RbInI4 (R3c): calculated and measured properties

### Volume
| source | value | notes |
|---|---|---|
| r²SCAN+rVV10 | 45.5 Å³/atom | calculated |
| expt. | 47.20 Å³/atom | diffraction |